| Crystal | Symmetry | Case | Functional | Remark | Result | experiment |
|---|---|---|---|---|---|---|
| monoclinic lead molybdenum oxide Pb₃MoO₆ | C2/m | - | DFT-HSE06 | - | mean distance from the Pb site to its first shell of neighbours 2.546 Å | - |
| trigonal In₃B₅N₅As₃ | P3m1 | - | rev-vdW-DF2 | - | volume 13.0 Å³ per atom | - |
| monoclinic Ni₃Ag₂Cu₂ intermetallic | C2/m | - | PET-OMat-S (machine-learned potential) | - | shear modulus (Hill average) 46.77 GPa; Young's modulus (Hill average) 126.7 GPa; Poisson's ratio (Hill average) 0.354; longitudinal speed of sound in a polycrystal 4.672 km/s; transverse speed of sound in a polycrystal 2.219 km/s; elastic Debye temperature 316.4 K | - |
| orthorhombic Ru₃Pt intermetallic | Imm2 | - | HSE03 | - | computed band gap 0.00 eV | - |
| tetragonal VRuCu₂ intermetallic | P4/mmm | - | PET-OMat-S (machine-learned potential) | without LO-TO splitting | top optical phonon 253 cm⁻¹ | - |
| tetragonal lead ruthenium tantalum oxide Pb₂RuTaO₆ | P4/mmm | external pressure of 15 GPa | HSEsol | - | computed band gap 0.00 eV | - |
| MnCoF6 | R-3 | - | DFT-r2SCAN | not the ground state; doubtful | hole mass (harmonic mean over directions) 4.894 m_e | - |
| B2 AgSc | Pm3̄m | - | DFT-r2SCAN | - | density of states within about 0.2 eV of the Fermi level 0.705 states/eV per atom; mean Fermi velocity 5.283 10⁵ m/s | - |
| Rh3Zn2In | P4/mmm | - | SevenNet-0 (machine-learned potential) | - | lowest optical phonon at the zone centre (negative if imaginary) 83.19 cm⁻¹ | - |
| monoclinic Cd₄Mn₆TeS₃Se₆ | Pm | - | MACE-MPA-0 (machine-learned potential) | - | energy of formation -0.50 eV per atom | - |
| trigonal AgNiIn₂ intermetallic | P3m1 | external pressure of 8 GPa | DFT-r2SCAN | doubtful: the k-mesh, or the interpolation on it, may be too coarse | density of states within about 0.2 eV of the Fermi level 0.450 states/eV per atom; mean Fermi velocity 6.363 10⁵ m/s | - |
| AsOFCl2 | P21/c | - | PET-OMat-S+D3(BJ) (machine-learned potential) | - | volume 23.1 Å³ per atom | - |
| rhombohedral MgZn₆S₆Se | R3m | (0001) biaxial strain, ε_∥ = +2%, ε_⊥ = 0 | DFT-HSE06 | - | computed band gap 2.69 eV | - |
| tetragonal barium copper oxide BaCu₂O₂ | I4₁/amd | constrained to the SrCu₂O₂ lattice | DFT-r2SCAN | doubtful | mean electron mass 0.34 electron masses | - |
| Rb4ZrTiP4 | I222 | - | r2SCAN+SOC | - | computed band gap 0.84 eV | - |
| TiPt8 | I4/mmm | -3% uniaxial strain along [110] | DFT-r2SCAN | - | volume 15.1 Å³ per atom | unstrained TiPt8 (I4/mmm): volume 14.96 Å³/atom (diffraction) |